DFT results

orthorhombic GaLiSe2, on the r2SCAN structure by GLLB-SC => calculated band gap 3.7 eV [experimental value: band gap = 3.13 eV (295 K, optical transmittance)]
calcite-type FeBO3 by vdW-DF-cx => volume 9 Å³ per atom [experimental value: volume = 8.95 Å³/atom (diffraction)]
IrBaO3 (Pm-3m) by optB88-vdW => longitudinal speed of sound 5.25 km/s, transverse speed of sound 2.67 km/s, Debye temperature 376 K [experimental value: IrBaO3 (3C): Debye temperature = 335 K (calorimetric, low-temperature specific heat)]
CoP3 (Im-3) by vdW-DF3-opt2 => isotropic shear modulus 120 GPa, isotropic Young's modulus 285 GPa, isotropic Poisson's ratio 0.191, elastic constant C11 327 GPa, elastic constant C12 67.2 GPa, elastic constant C13 67.2 GPa
CaZn2P2 (P-3m1) by MS2 => lattice constant a 4.004 Å, lattice constant c 6.780 Å [experimental value: a = 4.038, c = 6.836 Å (diffraction)]
perovskite MgKF3 by r2SCAN+D4 => formation energy -3.6 eV per atom
Al2ZnO4 spinel by revTPSS => volume 10 Å³ per atom [experimental value: volume = 9.46 Å³/atom (diffraction)]
HoVO4 (I41/amd) by MS2 => volume 13 Å³ per atom [experimental value: volume = 12.98 Å³/atom (diffraction)]
CoP2 (P21/c) by r2SCAN-L => lattice constant a 5.553 Å, lattice constant b 5.551 Å, lattice constant c 5.616 Å, cell angle β 114.16 degrees [experimental value: a = 5.55, b = 5.54, c = 5.61 Å (powder, on the paper's own axes)]
AuCu3-type In3Tm by HSE06+D3 => lattice constant a 4.495 Å [experimental value: a = 4.561 Å (ordered Cu3Au type)]
NiCeC2 (Amm2) by DFT-HSE06 => net magnetic moment 0.3 μB per atom
Hf3Si2 (P4/mbm) by B3LYP => lattice constant a 7.053 Å, lattice constant c 3.722 Å [experimental value: a = 7, c = 3.671 Å (U3Si2 type)]
orthorhombic MnGdO3 by DFT-PBE (remark: in its own antiferromagnetic order) => net magnetic moment 0.0 μB per atom
siderite (FeCO3) by DFT-HSE06 => volume 10 Å³ per atom [experimental value: volume = 9.76 Å³/atom (diffraction)]
rutile (TiO2) by DFT-r2SCAN => electronic permittivity 7.00 [experimental value: electronic permittivity = 7 (rutile)]
δ-Ni2Si by RPBE => elastic constant C33 305 GPa, elastic constant C44 49.8 GPa, elastic constant C66 64.1 GPa